DFT results

formula	space group	case	lab value	method	remark	result
ordered ZnSe0.25S0.75	No. 215	-	-	DFT (LDA)	-	average ε_∞ 6.435; polarization-averaged long-wavelength refractive index 2.537; signed birefringence (n_ε − n_ω) 0.000
CaCl2	No. 225	neutral Cl vacancy (VCl), 24-atom host supercell, Cl-rich regime	-	MACE-MPA-0+D3(BJ) (machine-learned potential)	-	defect formation energy 3.41 eV
InAlAsBi	No. 160	-	-	DFT-PBE	-	Hill-averaged shear modulus G_H 22.76 GPa; VRH-averaged elastic modulus E 57.97 GPa; elastic modulus C11 77.39 GPa; elastic modulus C12 28.28 GPa; elastic modulus C13 22.28 GPa; elastic modulus C33 83.65 GPa
FeCrB2	No. 26	(010) face, film thickness 4.1 Å	-	DFT-PBEsol	doubtful	avg. NN distance r_NN 1.853 angstrom; vertical distance between the film's topmost and bottommost nuclei 2.920 angstrom; separation of the closest pair of atoms 1.646 angstrom
GaInO3	No. 148	(0001) face, film thickness 19.1 Å	-	PBE+D3(BJ)	doubtful: it includes the strain energy of another functional's geometry	surface energy γ 1.33 J/m²
CuSrSb	No. 194	-	a = 4.527, c = 8.752 Å (powder, X-ray diffraction)	DFT-r2SCAN	-	unit-cell edge length a 4.513 angstrom; c 8.897 angstrom
ZnCdMg2O4	No. 166	neutral Cd vacancy (VCd), pure-element reservoirs, 32-atom supercell	-	DFT-PBEsol	-	defect formation energy 4.03 eV
ZnCdSeTe	No. 156	(11-20) face, film thickness 4.3 Å	-	DFT-PBEsol	-	electron affinity χ 3.38 eV
MoTa	No. 65	(010) face, film thickness 11.5 Å	-	PET-OMAD-S (machine-learned potential)	-	surface energy γ 2.75 J/m²
Ag2Li	No. 10	(001) face, film thickness 13.5 Å	-	DFT-PBE	-	N(E) within ~0.2 eV of E_F 0.308 states/eV per atom
C	No. 227	(110) face, film thickness: 5.0 Å, termination: H	-	revPBE+D3(BJ)	-	electron affinity χ 1.09 eV
Na2H6SnO6	No. 148	two-dimensional structure, 2-layer stack	-	r²SCAN+D3(BJ)	doubtful: it includes the strain energy of another functional's geometry	energy of cleavage 0.61 J/m²
ordered Sn0.375Si0.625	No. 38	-	-	PET-OMat-S (machine-learned potential)	-	E_f 0.16 eV per atom
AlSb	No. 1	neutral Sb vacancy (VSb) (site 5 of 5), 30-atom host supercell, Sb-rich regime	-	DFT-PBE	doubtful: it includes the strain energy of another functional's geometry	defect formation energy 1.17 eV
Zn2STe	R3m	neutral Zn vacancy (next to 3 S and 1 Te), 28-atom cell, from the pure elements	-	DFT-r2SCAN	-	defect formation energy 2.37 eV
rock-salt TaC	Fm-3m	neutral Ta vacancy, 32-atom cell	-	DFT-PBE	-	average outward relaxation of the first-neighbor shell around the defect 0.017 angstrom; largest atomic shift in the host crystal 0.065 angstrom
rutile HfO2	-	-	HfO2 (P21/c): volume = 11.53 Å³/atom (diffraction)	DFT-PBEsol	-	volume 12.5 Å³ per atom
NbTaO5	No. 26	Ru replacing Ta (RuTa), site fraction 1/4	-	HSEsol	doubtful	computed largest energy gap near the Fermi level 1.786 eV
RuWSi	No. 157	neutral W vacancy (VW), supercell of 27 atoms	-	DFT-PBEsol	doubtful: the average over energy may be far from the value at the Fermi level itself, and can even change the other way	N(E) within ~0.4 eV of E_F 0.794 states/eV per atom
sulvanite-type TaCu3Se4	No. 215	-	-	DFT-PBEsol	-	ε_s 7.8
Be3MnCoZn3	P-4m2	-	-	SevenNet-l3i5 (machine-learned potential)	-	volume 11.3 Å³ per atom
ordered Ga0.5Al0.5Sb	No. 156	(11-20) face, film thickness 4.4 Å	-	PBE0@PBE	-	electron affinity χ 3.21 eV
pyrochroite H2MnO2	P-3m1	sheet, 2 layers	-	LDA+U	not the ground state	VBM depth below vacuum 2.58 eV
NaLi3Sb2Nb2O12	No. 146	-	-	MACE-MPA-0 (machine-learned potential)	doubtful: the cell and its end members may not have kept one structure	energy relative to the composition-weighted average of Li2SbNbO6 and Na2SbNbO6 in their R3 forms 14.06 meV atom⁻¹